A (1 1 0)-oriented surface of AlLaMgNi (space group Cmc2₁) (11.9 Å slab) was studied in r²SCAN, where its surface energy γ equals 1.28 J m⁻². Within MACE-MPA-0 (machine-learned potential), Co₂LaPSi (space group I4mm) is found to have a lowest zone-center optical phonon frequency (negative if imaginary) of 128.0 1/cm. A (1 0 0)-oriented surface of C₂SiTi (space group P4̄m2) (7.9 Å slab) was studied in HSE, where its calculated direct band gap equals 1.333 eV. Within GGA-PBEsol, a (112̄0)-oriented surface of 1T-PdSe₂ (5.6 Å slab) is found to have a mean density of states in a window of roughly ±0.2 eV centred on EF of 0.327 states/eV per atom. Within SG4, Sb replacing Sn (Sb_Sn) in BiCu₃Sn₂ (space group P6₃/mmc) (1 out of 12) is found to have a mean density of states in a window of roughly ±0.4 eV centred on EF of 0.402 states/eV per atom. Bi replacing Sn (Bi_Sn) (11-fold site) in Rh₃Sc₂Sn₂ (space group R3m) (1 out of 8) was studied in r²SCAN, where its unit-cell edge length a equals 4.498 Å, its cell length c equals 21.93 Å, its mean distance between the dopant and its 11 nearest neighbours equals 3.006 Å and its ΔV/V (per-atom volumes) equals 0.556 %. Within HSEsol, a neutral Ge vacancy defect (v_Ge) in CoFe₄Ge₂ (space group R3̄m) (28-atom host supercell) (remark: doubtful) is found to have a M_tot per cell of 52.3 Bohr magnetons. Within MS-B86bl, a (112̄0)-oriented surface of IrSrZn₂ (space group R3̄m) (8.6 Å slab) is found to have a work function Φ of 3.56 eV. Within DFT-LDA, the (010) surface of Ag3GaAl2 (space group Pmmn) (17.5 Å film) (remark: doubtful) is found to have a mean density of states in a window of roughly ±0.2 eV centred on EF of 0.247 states/eV per atom. The (001) surface of Ba2Si (space group Pnma) (19.9 Å film) was studied in WC (remark: doubtful: it includes the strain energy of another functional's geometry), where its surface energy γ equals 0.45 J m⁻². The (100) surface of SrPd4Si4 (space group I4/m) (8.3 Å film) was studied in optB86b-vdW (remark: doubtful: it includes the strain energy of another functional's geometry), where its surface energy γ equals 1.41 J m⁻². A (1 0 0)-oriented surface of Ba₂F₆Mg (space group I4/mmm) (6.0 Å slab) was studied in WC, where its valence band maximum below the vacuum level equals 7.41 eV. A (001) film of ordered Mg₂In₂.₅Ga₀.₅ (~14 Å thick, indexed on the ordered crystal's axes, outermost In replaced by Pb) was studied in HISS, where its calculated energy gap equals 0.00 eV. Within GGA-PBEsol, BeHg₂Te₅Zn₂ (space group Pm) is found to have an onset of the high-absorption region (α ≥ 10/μm) of 1.784 eV, a reflectivity at 589 nm of 39.45 %, a RI at 589 nm of 3.989, a RI at 193 nm of 1.253 and an imaginary part of the refractive index at 193 nm of 2.333. Co₃Cu₂ (space group Cm) was studied in BEEF-vdW, where its mean density of states in a window of roughly ±0.4 eV centred on EF equals 1.033 states/eV per atom, its near-EF spin polarization equals -68.42 % and its max. atomic spin moment ms equals 1.639 Bohr magnetons. Within r2SCAN+rVV10, a neutral Cl interstitial in Cs3MnCl5 (space group I4/mcm) (36-atom cell) is found to have a M_tot per cell of 19 Bohr magnetons and a max. atomic spin moment ms of 4.375 Bohr magnetons. Within r2SCAN+D3(BJ)-ATM, Cu replacing Mg (Cu_Mg) in ordered Mg₀.₂₅Cd₀.₂₅Zn₀.₅Se (space group I4̄2m) (1 out of 5) is found to have a calculated largest Eg near the Fermi energy of 1.534 eV and a calculated energy of the lowest unoccupied state relative to the highest occupied state of 0.000 eV. Li₂S₃Si (space group Cmc2₁) was studied in GGA-PBEsol, where its cell volume per atom equals 19.2 Å³/atom. A sheet of GeP (space group R3m) (N = 2 layers) was studied in r2SCAN+D3(BJ), where its calculated direct band gap equals 2.122 eV. Experiment gives bulk GeP (C2/m) a band gap of 0.9 eV. Within r²SCAN, NaCaNi4In4 (space group P-1) is found to have a bulk modulus K of 66 GPa. Sc substituting for Ti in TiGaF5 (space group C2/c) (1 in 4) was studied in HSE, where its calculated largest Eg near the Fermi energy equals 2.831 eV, its calculated energy of the lowest unoccupied state relative to the highest occupied state equals 1.952 eV and its M_tot per cell equals 1 Bohr magnetons. A neutral Ga-on-Ti antisite in Ti3Ir2Ga3 (space group P-62m) (24-atom cell, from the pure elements) was studied in r²SCAN, where its formation energy E_f equals 1.44 eV. Within r2SCAN+D3(BJ)-ATM, a neutral F vacancy defect (v_F) in CsF₃In (space group R3̄) (30-atom host supercell) is found to have a M_tot per cell of 1 Bohr magnetons and a max. atomic spin moment ms of 0.141 Bohr magnetons. Within vdW-DF2, IrPTi (space group P6̄2m) (remark: doubtful: it includes the strain energy of another functional's geometry) is found to have an enthalpy of formation of -0.67 eV/atom. Within r²SCAN, Ni substituting for Co in AuCoS2 (space group R-3m) (1 in 7) is found to have a unit-cell edge length a of 3.364 Å, a cell length c of 20.73 Å, a mean distance between the dopant and its 6 nearest neighbours of 2.292 Å and a ΔV/V (per-atom volumes) of 0.625 %. A (1 0 0)-oriented surface of CdSTe₂Zn₂ (space group I4̄m2) (8.4 Å slab) was studied in HSE, where its electron affinity (EA) equals 3.62 eV. Cl replacing S (Cl_S) (site 2 of 2) in Ca₂S₆Y₃ (space group C2/m) (1 out of 18) was studied in DFT-LDA, where its mean density of states in a window of roughly ±0.4 eV centred on EF equals 0.298 states/eV per atom. Within HSE, a neutral O vacancy defect (v_O) in Cu₇LaO₁₂ (space group Im3̄) (40-atom host supercell) is found to have a mean density of states in a window of roughly ±0.4 eV centred on EF of 0.231 states/eV per atom. Within GGA-PBEsol, AgF₂Na (space group R3̄m) is found to have a modulus of rigidity (Hill average) of 8.25 GPa, a Young's modulus (Voigt–Reuss–Hill average) of 23.12 GPa, an elastic stiffness c11 of 41.76 GPa, an elastic stiffness c12 of 21.85 GPa and an elastic stiffness c13 of 33.95 GPa. Co₃Mn (space group P6̄m2) was studied in WC (remark: doubtful), where its net magnetization equals 0.66 Bohr magnetons per atom. Experimentally, Co0.75Mn0.25 (alloy, Fm-3m) has a saturation moment per atom of 0.5 μB (magnetisation). Within HSEsol, a sheet of WMo3Se4Te4 (remark: doubtful) is found to have a valence band maximum below the vacuum level of 5.94 eV. Al replacing Hg (Al_Hg) (site 1 of 3) in Cd₃Hg₃MgS₇ (space group P1) (1 out of 6) was studied in HSE, where its ΔE_sub equals -1.31 eV.